Calculated properties

Within HSE06, layered perovskite K<sub>2</sub>SrTa<sub>2</sub>O<sub>7</sub> ([110] axis strained uniaxially by -2%) is found to have a calculated minimum direct band gap of 4.147 eV, a reciprocal of the direction-averaged inverse hole effective mass of 1.936 m₀, a strain energy per atom of 4.001 meV per atom and an applied uniaxial stress (σ > 0 for tension) of -4.443 GPa.
Within PBEsol, Cu<sub>3</sub>BiSe<sub>4</sub> in C2/m is found to have a volumetric mass density of 7.519 g/cm³, a mean nearest-neighbour distance of 2.496 angstrom, a lattice parameter along the a axis of 10.33 angstrom, a unit-cell edge length b of 7.604 angstrom, a cell parameter along the c axis of 4.030 angstrom and an angle between the a and c axes of the conventional cell of 93.54 deg.
Experiment gives C5H7Cl2N5 (Pnma) a volume of 10.73 Å³/atom (150 K, diffraction). Within HSE06+D3, C<sub>5</sub>H<sub>7</sub>Cl<sub>2</sub>N<sub>5</sub> in Pnma is found to have a V/N of 10.8 A^3/atom.
HgSnAs in C2 was studied in r2SCAN, where its mean distance between the mercury site and the 4 closest atoms equals 2.804 angstrom.